DFT results

Crystal  Symmetry  experiment  Theory  Remark  Formation energy [eV per atom]
NaAgC2  P4/mmm  -  r²SCAN  -  0.30
MgNb₂O₆  No. 12  MgNb2O6 (Pbcn): formation enthalpy -2576 kJ/mol, or -2.966 eV/atom (powder, DSC heat of reaction of MgO with Nb2O5)  r²SCAN+D3(BJ)  doubtful: it includes the strain energy of another functional's geometry  -2.93